Simulation summary

- titanium(IV) sulfide in R-3m: HSE06+D3 formation energy -1.4 eV/atom [observed: TiS2 (P-3m1): formation enthalpy -407 kJ/mol (powder, thermochemical tables of Kubaschewski et al.)]
- MnCoSn4 in I422: r²SCAN formation energy 0.1 eV/atom
- HfMnPt6 in Fm-3m: r²SCAN formation energy -0.8 eV/atom
- Sn3Se3S in P21/m: r²SCAN+rVV10 formation energy -0.4 eV/atom
- tetragonal strontium tungsten oxide: GGA-PBEsol formation energy -2.7 eV/atom [observed: formation enthalpy -1639.7 kJ/mol (tetragonal, 298 K)]
- calcium lanthanum sulphide in I-42d: r²SCAN+rVV10 formation energy -2.5 eV/atom
- Gd4Zr3O12 in P-1: r²SCAN+rVV10 formation energy -3.8 eV/atom
- Ba2TaNb4O9 in P4/mmm: r²SCAN formation energy -2.8 eV/atom
- In2Bi in P63/mmc: GGA-PBEsol formation energy 0.0 eV/atom
- CaBiMg28Cr2O32 in Cm: HSE formation energy -2.6 eV/atom
- Tb11Ni4In9 in Cmmm: r²SCAN formation energy -0.6 eV/atom
- Hf5Au3 in P4/mmm: r²SCAN formation energy -0.4 eV/atom
- SrCaO2 in R-3m: HSE formation energy -2.9 eV/atom
- elpasolite cesium lithium yttrium chloride: r²SCAN formation energy -2.5 eV/atom
- Zr4Pd2N in Fd-3m: r²SCAN formation energy -1.0 eV/atom
- CdZr2Ti2N3 in P63/mmc, non-spin-polarized: r²SCAN formation energy -1.5 eV/atom
- kagome-staircase nickel orthovanadate: HSE formation energy -2.0 eV/atom
- Fe4Co8Ga3Ge in R-3m: r²SCAN formation energy -0.3 eV/atom
- ordered Mg0.2Hg0.8Te in Cmc21: r²SCAN+rVV10 formation energy -0.3 eV/atom
- Ti6Co5Cu in Immm: r²SCAN formation energy -0.3 eV/atom
- MnAs4 in C2/m: r²SCAN formation energy -0.1 eV/atom
- Hf6N in P-31m: GGA-PBEsol formation energy -0.6 eV/atom
- MnV2O5 in Cmcm: r²SCAN+U formation energy -2.4 eV/atom
- CuZn16Sn15Sb16As16 in P1: r²SCAN+rVV10 formation energy -0.1 eV/atom
- LiLa2S3 in Pnma: r²SCAN formation energy -2.2 eV/atom
- TiNbB2 in Amm2: r²SCAN+rVV10 formation energy -0.9 eV/atom
- Na2ZnSe2 in Ibam: HSE formation energy -1.1 eV/atom
- Al31WO48 in R3: r²SCAN formation energy -3.2 eV/atom
- Li2PrGe2 in I4/mmm: r²SCAN formation energy -0.7 eV/atom
- KAuO in I4/mmm: r²SCAN+rVV10 formation energy -0.9 eV/atom
- Ni8Ge16B in P1, no spin: r²SCAN formation energy 0.0 eV/atom
- sylvanite (AgAuTe4): r²SCAN formation energy -0.1 eV/atom